At the r2SCAN level, KLi6AsS2 (R-3m) shows a ΔEf of -1.16 eV per atom. According to r2SCAN, Ni2PdBe2 (I4/mmm) has a computed energy gap of 0.00 eV. According to r2SCAN, LaGdAl4 (F-43m) has a ΔEf of -0.53 eV per atom. At the HSE06 level, CsSrBi (Pnma) shows a computed energy gap of 1.50 eV. According to PBE, YAgSn (P63mc) has a net spin moment of 0.00 Bohr magnetons per atom. At the r²SCAN+U level, BaLaCoO4 (P21) shows a density of 6.47 g/cm³. At the r²SCAN+rVV10 level, AcF3 (P63/mmc) shows a net spin moment of 0.00 Bohr magnetons per atom. At the DD-r²SCANH with spin-orbit coupling level, HgBrCl (Pnma) shows a computed energy gap of 4.45 eV. In the lab, S8O (Pca21) shows a density of 2.13 g/cm³. According to r²SCAN+D4, S8O (Cmc21) has a density of 1.93 g/cm³ and an energy relative to the most stable decomposition products of 68 meV atom⁻¹. According to r2SCAN, K2VAsO5 (Pm) has a computed smallest direct band-gap energy Eg,dir of 1.67 eV. According to r²SCAN linear response, mean field, YMn3CoB (P6/mmm) (transition: Curie) has a TC^MFA (linear response) of 1181 K. In the lab, TiOF (rutile, P42/mnm) shows a density of 4.22 g/cm³ (X-ray density, X-ray cell). According to r²SCAN+rVV10, TiOF (Pmmn) has a density of 4.10 g/cm³ and a cohesive energy (E_coh) of 6.24 eV per atom. As measured, LaCrGe3 (P63/mmc) has a volume of 19.20 Å³/atom (295 K, diffraction). At the PBE level, LaCrGe3 (P63/mmc) shows a volume of 19.2 Å^3/atom. According to PBE, γ-ZrH has a ΔEf of -0.43 eV per atom. According to r2SCAN, Ni2O(OH)3 (C2/m) has a net spin moment of 0.00 Bohr magnetons per atom. At the HSE06 level, Y2GeI2 (R-3m) shows a computed smallest direct band-gap energy Eg,dir of 0.99 eV.